Computed values

With r2SCAN+D3(BJ), we obtain for GeSSe [P3m1] a mean atomic volume of 21.2 Å³ per atom.
With GFN1-xTB (tight binding), we obtain for tetragonal platinum monosulfide (-0.75% axial strain in the [001] direction) (remark: doubtful: it relaxed to a cell whose proportions differ from the given one's by over 8%) a mean atomic volume of 18.7 Å³ per atom. As measured, unstrained PtS (P42/mmc) has a volume of 18.36 Å³/atom (diffraction).
Calculations on tetragonal Si3C [P-4m2, No. 115] with GGA-PBEsol yield a mean atomic volume of 14.6 Å³ per atom.
With AM05, we obtain for 3C-gallium(III) phosphide (+1.6% isotropic strain within the (001) plane) a mean atomic volume of 20.5 Å³ per atom. As measured, unstrained GaP (F-43m) has a volume of 20.24 Å³/atom (diffraction).
Calculations on 2H-silicon (at 2 gigapascals) with SCC-DFTB (tight binding) yield a mean atomic volume of 20.0 Å³ per atom. In the lab, Si (Fd-3m) at ambient pressure shows a volume of 20.02 Å³/atom (300 K, diffraction).
Calculations on MgTe [Fm-3m] with GGA-PBEsol yield a mean atomic volume of 25.8 Å³ per atom. As measured, MgTe (P63mc) has a volume of 33.00 Å³/atom (diffraction).
With r²SCAN, we obtain for tetragonal magnesium aluminum silicide (MgAlSi) [P4/nmm, No. 129] a mean atomic volume of 17.8 Å³ per atom.
With MACE-MPA-0 (machine-learned potential), we obtain for TiSiC2 [R3m] (+1.5% biaxial strain in the (0001) plane) a mean atomic volume of 12.0 Å³ per atom.
Calculations on zinc aluminate spinel [Fd-3m, No. 227] with GGA-PBEsol yield a mean atomic volume of 9.5 Å³ per atom. In experiments on ZnAl2O4 (Fd-3m), the volume is 9.44 Å³/atom (diffraction).
Calculations on rhombohedral Li3Ga2 intermetallic [R-3m, No. 166] with RPBE yield a mean atomic volume of 16.1 Å³ per atom. As measured, it has a volume of 15.30 Å³/atom (diffraction).
With PBEsol+D3(BJ), we obtain for zinc-blende boron phosphide a mean atomic volume of 11.3 Å³ per atom. As measured, it has a volume of 11.68 Å³/atom (diffraction).
Calculations on hcp Y [P63/mmc] (at 4.5 GPa) with GGA-PBEsol yield a mean atomic volume of 28.5 Å³ per atom. As measured, Y (P63/mmc) at ambient pressure has a volume of 33.79 Å³/atom (diffraction).
Calculations on calcite LuBO3 [R-3c] with GGA-PBEsol yield a mean atomic volume of 11.2 Å³ per atom. When it is measured, the volume is 11.31 Å³/atom (diffraction).
With WC, we obtain for trigonal silver titanium sulfide (AgTiS2) [P-3m1, No. 164] a mean atomic volume of 16.9 Å³ per atom.
With PET-OMat-S (machine-learned potential), we obtain for trigonal molybdenum vanadium carbide (MoVC2) [P-3m1, No. 164] a mean atomic volume of 9.9 Å³ per atom.
With GGA-PBE, we obtain for beta-nickel hydride a mean atomic volume of 6.4 Å³ per atom.
With GGA-PBEsol, we obtain for L12 Ag3Mg [Pm-3m, No. 221] a mean atomic volume of 17.0 Å³ per atom. As measured, it has a volume of 17.34 Å³/atom (diffraction).
Calculations on KLiBr2 [P4/mmm] with GGA-PBE yield a mean atomic volume of 30.9 Å³ per atom.
With GGA-PBEsol, we obtain for cubic Li3Bi [Fm-3m] a mean atomic volume of 18.6 Å³ per atom.
Calculations on L11 PtCu [R-3m] with SevenNet-l3i5 (machine-learned potential) yield a mean atomic volume of 14.0 Å³ per atom.
Calculations on B1 lithium fluoride with GGA-PBEsol yield a mean atomic volume of 8.1 Å³ per atom. In experiments on it, the volume is 8.17 Å³/atom (diffraction).
Calculations on tetragonal ordered Sn0.5Ge0.5O2 [I-4m2, No. 119] (-1.5% isotropic strain within the (100) plane) with PET-OMAD-S+D3(BJ) (machine-learned potential) yield a mean atomic volume of 11.7 Å³ per atom.
Calculations on tetragonal indium aluminum arsenide (InAl2As3) [I-4m2, No. 119] with GFN1-xTB (tight binding) (remark: doubtful: it relaxed to a cell whose proportions differ from the given one's by over 8%) yield a mean atomic volume of 23.0 Å³ per atom.
Calculations on tetragonal B3N2P [I-4m2, No. 119] with AM05 yield a mean atomic volume of 7.6 Å³ per atom.